Calculated properties

Formula, Symmetry, System, expt., Functional, Remark, Result
Fe3TiO6, "P1, triclinic", -, -, r²SCAN+U, the magnetic order is undecided, maximum magnetic moment on an individual atom 3.88 μB; magnetisation μ_0M 0.00 T; FM stabilisation energy against the most favourable competing order -166 meV per magnetic atom
CuInGeS4, "Imma, orthorhombic", -, -, r²SCAN+rVV10, -, V/N 19.2 Å3/atom
NiThSe3, Pnma, -, -, r²SCAN, -, magnetization M 0.00 μB per atom
dicalcium silicide (Ca2Si), "Fm-3m, cubic", -, -, "diffusion Monte Carlo on cohesion (with LDA's fixed nodes, against r²SCAN)", -, cohesive energy correction ΔE_coh from diffusion quantum Monte Carlo -0.21 eV/atom
HfAs, "P63/mmc, hexagonal", -, -, GGA-PBE, -, V/N 20.4 Å3/atom
LiMgTaO4, Cmcm, -, -, HSE, -, calculated minimum direct energy gap 6.23 eV; volumetric mass density 5.63 g cm⁻³; decomposition energy (negative if stable) 100 meV atom⁻¹
Ba2MnS3, "C2221, orthorhombic", -, -, a study of an altermagnet's splitting in HSE06 (with r²SCAN's k-mesh correction), from a coarse k-mesh, HSE06-calculated average altermagnetic (AM) splitting of opposite-spin bands 0.020 eV
CsAlF4, P-62m, -, volume 16.12 Å³/atom (diffraction), r²SCAN+rVV10, -, V/N 15.6 Å3/atom
CoFeO(AsO4), "C2/c, monoclinic", -, -, r²SCAN, -, maximum magnetic moment on an individual atom 3.82 μB; magnetisation μ_0M 0.00 T; FM stabilisation energy against the most favourable competing order -91 meV per magnetic atom
PuNiAl, P-62m, -, -, r²SCAN, -, magnetization M 0.00 μB per atom
shandite-type Pd3Pb2S2, -, -, -, r²SCAN, -, magnetization M 0.00 μB per atom
dolomite-type barium titanium borate, -, -, -, r²SCANh, -, calculated minimum direct energy gap 3.91 eV; volumetric mass density 4.20 g cm⁻³; decomposition energy (negative if stable) -7 meV atom⁻¹
Rh5Pt2Al6, "R-3m, rhombohedral", -, -, r²SCAN, -, calculated band gap 0.00 eV
SrLa2FeCrO7, "P42nm, tetragonal", -, -, r²SCAN+U, -, calculated band gap 2.42 eV
Fe3BN3, "P4mm, tetragonal", "double counting: fixed, kelvin: 600", -, PBEsol+DMFT at 600 K with a fixed double counting, -, relative DMFT spectral weight of the magnetic ions at the poorer gap edge (taken as 0 for no gap or a gap set by a wide band) 0.0 %; mean persistent Fe moment (DMFT) 3.0 μB
K3P7S19, "P21, monoclinic", -, -, r²SCAN, -, electronic dielectric permittivity ε_el (r2SCAN meta-GGA) 4.71